Calculated properties

Compound & Symmetry & expt. & Theory & Cell volume per atom [Å3/atom] \\
\hline
diindium triselenide & R3m & volume 27.25 Å³/atom (diffraction) & DFT-r2SCAN & 28 \\